Calculated properties

Within DFT (r2SCAN), FeCoSr2O6 in I4/mmm is found to have a mean combined spin moment of each Co atom and the polarization it induces of 3.24 Bohr magnetons and a mean combined spin moment of each Fe atom and the polarization it induces of 3.73 Bohr magnetons. Within DFT (r2SCAN), La2MgIn3 in Fmmm is found to have a width of the hyperbolic region of 0.00 eV and an average interband ε₂ between 800 and 2500 nm of 27. Au2Sb in C2/m was studied in DFT (r2SCAN), where its width of the hyperbolic region equals 0.00 eV and its average interband ε₂ between 800 and 2500 nm equals 61. Within DFT (r2SCAN), CuRh2Nb in P4/mmm is found to have a Bader partial charge averaged over Nb sites of 1.43 e, a Bader partial charge averaged over Rh sites of -0.70 e and a Bader partial charge averaged over Cu sites of -0.04 e. Within DFT (r2SCAN), Al7Au2Y3 in Cmmm is found to have a real permittivity ε′ at 633 nm of 1.3 and an imaginary part of the relative permittivity at 633 nm of 17. Within DFT (r2SCAN), Al3Pd2Mg in P6/mmm is found to have an unscreened plasma frequency of 4.15 eV, an RMS Fermi velocity of 6.37 ×10⁵ m/s, a resistivity–mean free path product (ρλ) of 20.3 ×10⁻¹⁶ Ω m², a lowest Drude plasma frequency of 3.29 eV, a largest principal plasma frequency of 5.48 eV and a ρ × λ (best axis) of 13.4 ×10⁻¹⁶ Ω m². Ni(C2H8N2)(C2O4) in C2/m was studied in r2SCAN+rVV10 shifted to the HSE06 gap, where its n (λ = 589 nm, E nearly ⊥ bc) equals 1.60, its RI at 589 nm (along b) equals 1.62 and its 589 nm refractive index for polarization 4° off the c-axis equals 1.83. B2 TmMg in Pm-3m was studied in DFT (r2SCAN), where its cell volume per atom equals 26.3 Å^3/atom. Measurements on TmMg (Pm-3m) find a volume of 26.35 Å³/atom (diffraction). Within r2SCAN+rVV10, UAsTe in P4/nmm is found to have a n(U 6d) per atom summed over filled states of 2.5, a n(U 5f) per atom summed over filled states of 3.0, a uranium 5f band centre (filled states only, Fermi level at zero) of -0.49 eV, a n(As 4s) per atom summed over filled states of 1.6, an arsenic 4s band centre (filled states only, Fermi level at zero) of -10.55 eV and a n(As 4p) per atom summed over filled states of 3.3. Within DFT (r2SCAN), BiGaSc4N in Cmcm is found to have an absolute value of eQV_zz/h at the bismuth nucleus of 95.8 MHz, a highest zero-field quadrupole resonance frequency of the Bi nuclei of 15.7 MHz, an EFG tensor eigenvalue Vzz for N of 2.11 ×10²¹ V/m², a N-site field-gradient asymmetry parameter of 0.02, an absolute value of eQV_zz/h at the nitrogen nucleus of 1.04 MHz and a highest zero-field quadrupole resonance frequency of the N nuclei of 0.787 MHz. Within DFT (r2SCAN), Sn3CaS4 in Cmmm is found to have an interband imaginary permittivity ε″ at 0.5 eV of 4.7, an interband imaginary permittivity ε″ at 0.75 eV of 4.9, an interband imaginary permittivity ε″ at 1 eV of 5.4, an interband imaginary permittivity ε″ at 1.25 eV of 6.6, an interband imaginary permittivity ε″ at 1.5 eV of 8.7 and an interband imaginary permittivity ε″ at 2 eV of 11. Hf4NiRu3 in Pmmm was studied in DFT (r2SCAN), where its unscreened plasma frequency equals 3.30 eV, its RMS Fermi velocity equals 4.73 ×10⁵ m/s, its resistivity–mean free path product (ρλ) equals 23.5 ×10⁻¹⁶ Ω m², its lowest Drude plasma frequency equals 2.56 eV, its largest principal plasma frequency equals 3.78 eV and its ρ × λ (best axis) equals 18.6 ×10⁻¹⁶ Ω m². Within r2SCAN+rVV10, NaICl4 in C2/c (remark: elastically unstable) is found to have a C44 of 1.4 GPa, a C55 of 3.0 GPa, a C66 of -1.0 GPa, a C15 of 2.3 GPa, a C25 of -1.8 GPa and a C35 of -0.3 GPa. SnTa2Te4 in P21/c was studied in r2SCAN+rVV10, where its C11 equals 131 GPa, its C12 equals 38.0 GPa, its C13 equals 10.1 GPa, its C22 equals 151 GPa, its C23 equals 12.0 GPa and its C33 equals 33.2 GPa. Within DFT (r2SCAN), PbPd2Tm2 in P4/mbm is found to have a shear modulus of 32.4 GPa, an elastic modulus of 87.4 GPa, a Poisson's ratio σ of 0.35, a ρ of 11.7 g/cm³, a bulk modulus of 95.3 GPa and an elastic anisotropy index Aᵁ of 0.07. Within DFT (r2SCAN), europium-151 Mössbauer spectra of Pd3EuS4 in Pm-3n is found to have a Eu isomer shift relative to EuF3 of -6.9 mm/s and a europium nuclear quadrupole coupling e²Qq of 0.00 mm/s.